Computed values

monoclinic Lu2AlNbO7 (Cm) / GGA-PBEsol / Debye temperature from elastic constants 375.7 K
orthorhombic Zr3SiN (Cmcm) / GGA-PBEsol / Debye temperature from elastic constants 520.5 K
tetragonal NaGaGeSe4 (I-4) / GGA-PBEsol / Debye temperature from elastic constants 169.9 K
PbTe (Cmcm) / PET-MAD-S 1.6 (machine-learned potential) / Debye temperature from elastic constants 160.8 K; vs experiment: PbTe (rocksalt, Fm-3m): Debye temperature = 168 K (single crystal, calorimetric, thermal relaxation calorimetry)
orthorhombic HfV2C2 (Immm) / GGA-PBEsol / Debye temperature from elastic constants 607.7 K
LiGaS2 (I-42d) / r2SCAN meta-GGA / Debye temperature from elastic constants 348.1 K
WOs2Ni (P4/mmm) / r2SCAN meta-GGA / Debye temperature from elastic constants 431.0 K
Ir3Pd5 (Cmmm) / PET-MAD-S 1.6 (machine-learned potential) / Debye temperature from elastic constants 332.7 K
MoFeIr2 (P4/mmm) / r2SCAN meta-GGA / Debye temperature from elastic constants 494.3 K
hexagonal TaZn3 (P-6m2) / GGA-PBEsol / Debye temperature from elastic constants 263.9 K
orthorhombic SrLi2Ni (Cmcm), keeping the SrLi2Pd lattice / HSE06 hybrid DFT / Debye temperature from elastic constants 245.0 K
monoclinic CuTi2Te4 (C2/m) / r2SCAN meta-GGA / Debye temperature from elastic constants 236.5 K
orthorhombic Ta6NbMo5 (Immm) / r2SCAN meta-GGA / Debye temperature from elastic constants 264.8 K
InAl2B2Sb4P (Imm2) / MACE-MPA-0 (machine-learned potential) / Debye temperature from elastic constants 277.8 K
tetragonal Cs5AuO2Se (P4/mmm) / GGA-PBEsol / Debye temperature from elastic constants 130.3 K
tetragonal LiZn2AlSe4 (I-4), keeping the LiCd2AlSe4 lattice / GGA-PBEsol / Debye temperature from elastic constants 263.4 K
orthorhombic Ga2AlN3 (C222) / PET-OMat-S (machine-learned potential) / Debye temperature from elastic constants 690.0 K
orthorhombic Sr4Ag3Ga (Pmm2) / GGA-PBEsol / Debye temperature from elastic constants 179.1 K
tetragonal MgAg2TiSe4 (I-4) / BEEF-vdW / Debye temperature from elastic constants 167.4 K
orthorhombic NbIrSi (Pnma), keeping the ZrIrSi lattice / r2SCAN meta-GGA / Debye temperature from elastic constants 396.6 K
Co6Zn3Al2Ga (Cmmm) / GGA-PBEsol / Debye temperature from elastic constants 522.5 K
Pt2Cu3Au3 (Pm), Pm order with 43% unlike pairs / SevenNet-0 (machine-learned potential) / Debye temperature from elastic constants 173.3 K
monoclinic Hf2ZrO (Cc) / GGA-PBEsol / Debye temperature from elastic constants 334.4 K
tetragonal Li2BaCrO4 (I-42m) / r2SCAN meta-GGA / Debye temperature from elastic constants 381.3 K